Within HISS, orthorhombic copper metagermanate (remark: not the ground state) is found to have a computed maximum bandgap in the neighbourhood of the Fermi energy of 4.370 eV, a computed occupied-unoccupied gap of 4.370 eV and a largest local spin magnetic moment μ_spin of 0.800 μ_B. As measured, it has a band gap of 3.5 eV (orthorhombic chain germanate, optical absorption).
Within vdW-DF-cx, tetragonal YNi2SiP in I4mm (remark: without LO-TO splitting) is found to have a highest-frequency Γ mode without LO–TO splitting of 431 1/cm.
the rhombohedral Ba2AuO2I (11-20) surface in R-3m (t_film = 10.8 Å) was studied in r2SCAN, where its electron affinity χ equals 1.70 eV.
Within PBEsol, the (001) surface of NaReO4 in I41/a (5.8 Å film) is found to have an electron affinity χ of 4.33 eV.
The (110) surface of HfTiSe4 in Imma (5.2 Å film) was studied in HISS, where its electron affinity χ equals 4.51 eV.
Within SevenNet-0 (machine-learned potential), the (10-10) surface of Pd6AlSn2 in P-62m (6.1 Å film) is found to have a surface energy of 1.05 J m-2.
Cu_Ag (site 1 of 3) in rhombohedral Pt3Ag5 in R-3m (1 of 20 replaced) was studied in PBEsol, where its substitution energy E_sub equals 0.00 eV.
In_Bi in tetragonal bismuth oxyselenide in I4/mmm (1 of 10 replaced) was studied in PBEsol, where its computed maximum bandgap in the neighbourhood of the Fermi energy equals 0.695 eV and its computed occupied-unoccupied gap equals 0.695 eV.
Within r2SCAN, Co substituting for Fe in Nb2Fe in I4/mcm (1 in 8) is found to have an a-axis lattice constant of 6.006 Å, a c of 5.164 Å, an avg. dopant–NN distance (10 neighbors) of 2.589 Å and a relative change in volume per atom of -0.119 %.
An ultrathin sheet of TaMoReSe6 was studied in LDA, where its ionization potential equals 5.38 eV.
An ultrathin sheet of monoclinic ZnPSeS2 in C2/m (2-layer-thick film) was studied in HISS+SOC, where its computed bandgap equals 3.46 eV.
Tl2PtBr4 in P4/mmm was studied in HSE06, where its a-axis lattice constant equals 7.518 Å, its c equals 4.486 Å, its density equals 6.048 g cm⁻³, its average nearest-neighbour interatomic distance equals 2.738 Å and its avg. distance from Pt to its 4 NNs equals 2.440 Å.